{"compound": "Zr2AlLiO6", "space_group": "Pmm2", "method": "HSE06@PBE", "computed smallest direct gap [eV]": 4.287}
{"compound": "CsNaZn2P2", "space_group": "P4mm", "method": "B3PW91", "computed smallest direct gap [eV]": 1.685}
{"compound": "Mg4Ge4Te3SSe4", "space_group": "P1", "method": "MN12-SX", "computed smallest direct gap [eV]": 2.280}
{"compound": "CO2", "space_group": "P42/mnm", "system": "at 0.5 GPa", "method": "TASK", "computed smallest direct gap [eV]": 9.495}
{"compound": "Ga2BaSe2Te2", "space_group": "Cccm", "method": "HSE06", "computed smallest direct gap [eV]": 1.951, "harmonic mean of the directional hole effective masses [m_0]": 0.629, "arithmetic mean of the Voigt and Reuss shear moduli [GPa]": 14.27, "isotropic Young's modulus in the Voigt–Reuss–Hill (VRH) scheme [GPa]": 35.88, "Poisson's ratio (Hill)": 0.258, "longitudinal sound velocity vl (polycrystalline) [km/s]": 2.970}
{"compound": "cubic HfO2", "space_group": "Fm-3m", "measured": "HfO2 (monoclinic, P21/c): smallest direct gap = 5.61 eV (powder, 300 K, diffuse reflectance)", "method": "HSE12", "computed smallest direct gap [eV]": 5.926}
{"compound": "HfAl2MgO6", "space_group": "R3", "method": "HSE06", "computed smallest direct gap [eV]": 7.079, "harmonic mean of the directional hole effective masses [m_0]": 1.076}
{"compound": "Al8P7As", "space_group": "Fmm2", "method": "MS0", "computed smallest direct gap [eV]": 2.152}
{"compound": "ZnCa2NSb", "space_group": "P2_1/m", "system": "biaxial ε∥ = +1%, (100) plane", "method": "HSE06", "computed smallest direct gap [eV]": 1.495, "total energy per atom referenced to zero strain [meV per atom]": 1.692, "average in-plane stress (tensile positive) [GPa]": 1.030}
{"compound": "Sn2H2Cl4", "space_group": "P2_1/c", "method": "HSE06", "computed smallest direct gap [eV]": 4.362, "harmonic mean of the directional hole effective masses [m_0]": 1.862}
{"compound": "BaSrP2F10", "space_group": "Imm2", "system": "on the lattice of BaSrB2F10", "method": "HSE06", "computed smallest direct gap [eV]": 5.854}
{"compound": "Pb2H2Cl4", "space_group": "P2_1/c", "method": "B3PW91", "computed smallest direct gap [eV]": 2.363}
{"compound": "Mg2Pb2SSe3", "space_group": "P4mm", "system": "at a pressure of 1.5 GPa", "method": "WC", "computed smallest direct gap [eV]": 0.917}
{"compound": "AuNaC2", "space_group": "P4/mmm", "method": "HSE06", "computed smallest direct gap [eV]": 2.201}
{"compound": "BiMn2Na3O6", "space_group": "C2", "system": "(001) in-plane biaxial strain of +2.25%, no out-of-plane cell relaxation", "method": "DD-r2SCANH", "computed smallest direct gap [eV]": 2.685, "maximum atom-resolved spin moment [μ_B]": 3.788}
{"compound": "C6H8B2Te4", "space_group": "P-1", "method": "HSE06+D3", "computed smallest direct gap [eV]": 2.405}
{"compound": "AgCu2AsSeS3", "space_group": "Cm", "method": "HSEsol", "computed smallest direct gap [eV]": 0.774}
{"compound": "RbSc5Te8", "space_group": "C2/m", "method": "HSE06", "computed smallest direct gap [eV]": 1.300}
{"compound": "In5SbS9", "space_group": "P31m", "method": "r2SCAN+D4", "computed smallest direct gap [eV]": 1.821}
{"compound": "Sn3O4 (tritin tetroxide)", "space_group": "P2_1/c", "system": "biaxial ε∥ = +1.5%, (100) plane", "method": "SG4", "computed smallest direct gap [eV]": 2.177}
{"compound": "CuAuCs2Te2", "space_group": "C2/m", "system": "constrained to the Rb2AuCuTe2 lattice", "method": "HSE06", "computed smallest direct gap [eV]": 2.277}
{"compound": "Li2CsAsO4", "space_group": "I-42m", "method": "HSE06", "computed smallest direct gap [eV]": 5.333}
{"compound": "o-zirconium(IV) nitride", "measured": "Zr3N4 (cubic (c-Zr3N4), I-43d): band gap = 1.6 eV", "method": "PBEsol", "computed smallest direct gap [eV]": 1.071}
{"compound": "2H-SiC", "space_group": "P63mc", "system": "started as wurtzite", "measured": "SiC (3C, F-43m): smallest direct gap = 6.0 eV (298 K)", "method": "r2SCAN", "computed smallest direct gap [eV]": 4.476}
{"compound": "Rb2K2AgAuP2", "space_group": "Pm", "method": "HSE06", "computed smallest direct gap [eV]": 1.715}
{"compound": "LiF2H", "space_group": "R-3m", "method": "HSE06@PBE", "computed smallest direct gap [eV]": 10.57}
{"compound": "GeC2O4", "space_group": "C2/c", "method": "HSE06", "computed smallest direct gap [eV]": 4.005}
{"compound": "C4H8N2O2Se", "space_group": "P-1", "system": "at a pressure of 4.5 GPa", "method": "HISS", "computed smallest direct gap [eV]": 3.543, "harmonic mean of the directional hole effective masses [m_0]": 2.329}
{"compound": "GaAu2LaO4", "space_group": "C2/m", "system": "constrained to the LaAu2AlO4 lattice", "method": "HSE06", "computed smallest direct gap [eV]": 2.233}
{"compound": "Ge2TiSiO8", "space_group": "Pmmm", "method": "r2SCAN", "computed smallest direct gap [eV]": 1.750}
{"compound": "Au3AlO6", "space_group": "C2/m", "system": "+1% [010] uniaxial strain", "method": "r2SCAN", "computed smallest direct gap [eV]": 1.325}
{"compound": "MoNb2O8", "space_group": "Cmm2", "system": "at a pressure of 2.5 GPa", "method": "HSE06", "computed smallest direct gap [eV]": 2.938, "harmonic mean of the directional hole effective masses [m_0]": 2.126}